Calculated properties

Ag (P6/mmm, #191) by EAM (force field) (remark: without LO-TO splitting) => maximum zone-center phonon frequency (no LO-TO splitting) 166 cm⁻¹
Nb2W2S3Se5 (P3m1) by GFN1-xTB (tight binding) => volume per atom 17.6 Å³ per atom
ZrN (P6_3/mmc, #194), (0001) in-plane biaxial strain of -3% by PBEsol => unit cell dimension a 3.070 Å, c-axis lattice parameter 5.533 Å, mass density 7.737 g/cc, mean nearest-neighbour (NN) spacing 2.248 Å, shortest center-to-vertex distance in the N coordination polyhedron 2.248 Å, d_max from N to its first coordination shell 2.248 Å [expt.: unstrained ZrN (B1, Fm-3m): density = 7.3 g/cm³ (X-ray)]
wurtzite MgSe by LDA => volume per atom 26.0 Å³ per atom
CSi3 (P3m1, #156), +1% uniaxial strain parallel to [0001] by PET-OMAD-S (machine-learned potential) => volume per atom 14.6 Å³ per atom
CaMn3Sn4O12 (Im-3) by r2SCAN => largest atomic spin magnetic moment 4.540 Bohr magnetons
BaSrHfZrO6 (R-3m), -2% uniaxial strain along [1-100] by PBEsol => strain averaged over the two transverse directions 0.544 %
zinc-blende ZnS (F-43m), +2.4% biaxial strain in the (001) plane, other dimensions held by PBEsol0 => calculated energy gap 3.48 eV [expt.: unstrained ZnS (β, F-43m): band gap = 3.66 eV]
Bi2Mn3Zr3 (R32, #155) by PBE => net magnetization 0.76 μB/atom
MoHfLi2O6 (C2, #5), (010) in-plane biaxial strain of -0.8% by PET-OMAD-S (machine-learned potential) => strain energy 0.581 meV per atom, average in-plane stress (σ_xx + σ_yy)/2 (tensile > 0) -0.971 GPa
SrRb3 (Pm-3m, #221) by SCAN => volume per atom 80.9 Å³ per atom
Ti2HfPb3O9 (Cmmm, #65), pressure: 8 GPa by optB88-vdW => calculated energy gap 2.13 eV
α-GeTe, (0001) in-plane biaxial strain of -0.8% by LDA (remark: without LO-TO splitting) => maximum zone-center phonon frequency (no LO-TO splitting) 140 cm⁻¹ [expt.: unstrained GeTe (rhombohedral ferroelectric, R3m): highest zone-centre phonon = 127 cm⁻¹ (Raman scattering)]
KCaCl3 (Pm-3m) by PBE (remark: doubtful) => hole effective mass (harmonic mean over directions) 1.884 m₀
TiAl3N4 (P-43m) by LDA => formation energy per atom -1.58 eV atom⁻¹
PtLa2Si6 (Amm2, #38), (001) in-plane biaxial strain of -1.6% by PET-OMat-S (machine-learned potential) => strain energy 5.397 meV per atom, average in-plane stress (σ_xx + σ_yy)/2 (tensile > 0) -2.682 GPa
rhombohedral Sb (R-3m), -1% biaxial strain in the (0001) plane by PBEsol => (0001) out-of-plane strain 1.094 %
Cu5Pt (C2/m, #12), +0.5% uniaxial strain parallel to [001] by LDA => density of states within about 0.2 eV of the Fermi energy 0.316 states/eV per atom
Ru2Si (P-62m, #189), pressure: 5 GPa by r2SCAN => density of states within about 0.2 eV of the Fermi energy 0.646 states/eV per atom
Al3Ga2P2As3 (Cm, #8) by PBE => volume per atom 22.5 Å³ per atom
ScSbSeTe2, two-dimensional (2D) nanosheet by MACE-MPA-0 (machine-learned potential) => frequency of the lowest Γ-point optical mode (negative values denote imaginary frequencies) 37.04 cm⁻¹
TlMgH3 (Pm-3m, #221) by PBE => unit cell dimension a 4.039 Å, mass density 5.840 g/cc, mean nearest-neighbour (NN) spacing 2.187 Å, shortest center-to-vertex distance in the Tl coordination polyhedron 2.856 Å, d_max from Tl to its first coordination shell 2.856 Å
NiCo3Fe2 (P3m1, #156) by MACE-MPA-0 (machine-learned potential) => bulk modulus K 159 GPa
AuAgCs2I3Cl3 (Amm2, #38), Amm2 ordered phase, 33% dissimilar pairs by r2SCAN (remark: doubtful: it includes the strain energy of another functional's geometry) => formation energy per atom -1.13 eV atom⁻¹